1. Rh₄CoNiAl₆ (C2/m, no. 12): MACE-MPA-0 (machine-learned potential) volume 13.0 Å^3/atom
2. NbTe₂ (Pa3̄, no. 205): r2SCAN+D3(BJ) volume 26.7 Å^3/atom; vs experiment: NbTe2 (C2/m): volume 26.20 Å³/atom (diffraction)
3. chalcopyrite ZnGeP2 (I-42d), -1.5% biaxial strain in the (110) plane: vdW-DF2 volume 22.0 Å^3/atom; vs experiment: unstrained ZnGeP2 (I-42d): volume 20.05 Å³/atom (diffraction)
4. FrRb₂TaTe₄ (P4̄2c, no. 112), P222 configuration, 33% heteroatomic pairs: DFT-PBEsol volume 43.8 Å^3/atom
5. YZnIn2 (P4/nmm): DFT (r2SCAN) volume 23.0 Å^3/atom
6. CaSe (R3̄m, no. 166): HSE06+D3 volume 38.5 Å^3/atom
7. C8H18N2O4 (C2/m), at 1 GPa: rVV10 volume 7.7 Å^3/atom; vs experiment: C8H18N2O4 (C2/m) at ambient pressure: volume 8.38 Å³/atom (298 K, diffraction)
8. CaH₂ (Fm3̄m, no. 225): DFT (LDA) volume 12.4 Å^3/atom; vs experiment: CaH2 (Pnma): volume 12.25 Å³/atom (150 K, diffraction)
9. C₈H₆CrS₄ (P1̄, no. 2): r2SCAN+rVV10 volume 14.7 Å^3/atom
10. Pb2H2Cl4 (P21/c): r2SCAN+rVV10 volume 25.9 Å^3/atom
11. LiMgSeH (R-3m): DFT-PBEsol volume 17.9 Å^3/atom
12. CoAg (R3̄m, no. 166): SevenNet-0 (machine-learned potential) volume 14.6 Å^3/atom
13. SrZrO₃ (R3̄, no. 148): hybrid DFT (HSE06) volume 15.0 Å^3/atom; vs experiment: SrZrO3 (Pnma): volume 13.79 Å³/atom (diffraction)
14. Nb₂TiMo (P4/mmm, no. 123): CHGNet 0.3.0 (machine-learned potential) volume 17.3 Å^3/atom
15. SnSbO₄ (I4̄m2, no. 119): DFT (r2SCAN) volume 14.4 Å^3/atom
16. SnMo₃S₂Te₆ (P3m1, no. 156): rev-vdW-DF2 volume 24.4 Å^3/atom
17. NbW₄Cr₅ (P4/mmm, no. 123): DFT (r2SCAN) volume 13.8 Å^3/atom
18. ScNbRuIn (P4mm, no. 99), under uniaxial strain of +0.8% in the [100] direction: PET-OMat-S (machine-learned potential) volume 19.1 Å^3/atom
19. CeIr₃B (Pm3̄m, no. 221), -2.4% biaxial strain parallel to (001): MACE-MPA-0 (machine-learned potential) volume 15.1 Å^3/atom
20. Rb₂AgNiF₆ (Fm3̄m, no. 225): DFT-PBEsol volume 14.8 Å^3/atom
21. Mg2HfZrN4 (P2/m), -1% biaxial strain in the (001) plane: hybrid DFT (HSE06) volume 11.1 Å^3/atom
22. Ge₃S₂Te₄ (P3m1, no. 156), -0.5% biaxial strain parallel to (0001): rev-vdW-DF2 volume 24.8 Å^3/atom
23. Be₃HgS₄ (P4̄3m, no. 215): PET-OMat-S (machine-learned potential) volume 17.2 Å^3/atom
24. Zr5NbC5 (C2/m), +1.5% uniaxial strain along [001]: DFT-PBEsol volume 13.6 Å^3/atom
25. Ga₃Al₅N₇P (P3m1, no. 156): OFR2 volume 11.7 Å^3/atom
26. Pd₂GeO₆ (C2/m, no. 12): r2SCAN+D3(BJ) volume 11.2 Å^3/atom
27. ZnSc₃AsTe₄ (P1, no. 1): PET-OMAD-S (machine-learned potential) volume 32.0 Å^3/atom
28. hexagonal ZrO (P6̄2m, no. 189), under 5 GPa pressure: TPSS volume 12.6 Å^3/atom; vs experiment: ZrO (Fm-3m) at ambient pressure: volume 12.33 Å³/atom (diffraction)
29. FeCo₃N (Pm3̄m, no. 221), under uniaxial strain of +2.4% in the [110] direction: DFT-PBEsol volume 10.1 Å^3/atom
30. CrSn₃ (I4/mmm, no. 139): hybrid DFT (HSE06) volume 24.2 Å^3/atom
31. delafossite CuGaO2 (R-3m): PET-OMat-S (machine-learned potential) volume 11.4 Å^3/atom; vs experiment: volume 11.32 Å³/atom (diffraction)
32. Cs₃RbK₂Sb₂ (P3m1, no. 156): DFT-PBEsol volume 47.9 Å^3/atom